formula	symmetry	system	method	V/N [Å³ per atom]	lab value
Cs₄BiTaCl₁₂	R3̄m	(0001) plane strained biaxially by +0.5%	r2SCAN+D3(BJ)-ATM	32.3	-
NiCu₃	R3̄m	-	MEAM (force field)	11.6	-
YC₆	P6₃/mmc	-	PBEsol	10.1	-
Cd₈S₇Se	P3m1	-	LDA	24.4	-
rutile-type CaBr₂	-	external pressure of 2 GPa	MACE-MPA-0 (machine-learned potential)	32.3	CaBr2 (Pnnm) at ambient pressure: volume 32.74 Å³/atom (diffraction)
La4MgOS6	P63mc	+3% uniaxial strain along [0001]	PBE	22.9	-
rock-salt InN	-	-	rVV10	13.2	InN (P63mc): volume 15.39 Å³/atom (diffraction)
CdCl₂	Pnnm	-	LDA	23.0	CdCl2 (R-3m): volume 24.94 Å³/atom (diffraction)
Zn₂SSe	P4̄m2	P4̄m2 ordering, 67% unlike pairs	PBEsol	20.8	-
In₂GaTe₂Se	P3m1	(0001) plane strained biaxially by -1.5%	PET-OMAD-S (machine-learned potential)	25.7	-
PdNiGeSi	Pmn2₁	-	LDA	13.6	-
rock-salt ZrN	Fm3̄m	uniaxial [001] strain of +1%	PBEsol	11.9	unstrained ZrN (Fm-3m): volume 11.99 Å³/atom (diffraction)
CdMnS₂	Cm	-	PBE+U	24.6	-
PdNi₂In₃	R3m	external pressure of 4 GPa	MACE-MPA-0 (machine-learned potential)	18.3	-
Ga₂Al₃PSb₄	R3m	-	PBEsol	27.1	-
TaMoCo₆	P4/mmm	external pressure of 10 GPa	r²SCAN	11.1	-
Sr₂OTe	R3̄m	-	PBE	26.5	-
AgGaSSe	P6̄m2	-	PBE+D3(BJ)	23.4	-
BaSrHfSnO₆	F4̄3m	-	SevenNet-l3i5 (machine-learned potential)	14.4	-
TiSn₃S₅Se₃	P3m1	-	PBE+D3(BJ)	22.6	-
W₄S₇Se	Pm	uniaxial [010] strain of -1%	PET-MAD-S 1.6+D3(BJ) (machine-learned potential)	18.2	-
LaYAl₂O₆	R32	-	PBE	10.8	-
NdRe₂Fe₁₀	Immm	-	PBE	13.4	-
HfZr₃Si₂Ge₂	Pm	-	PBEsol	17.9	-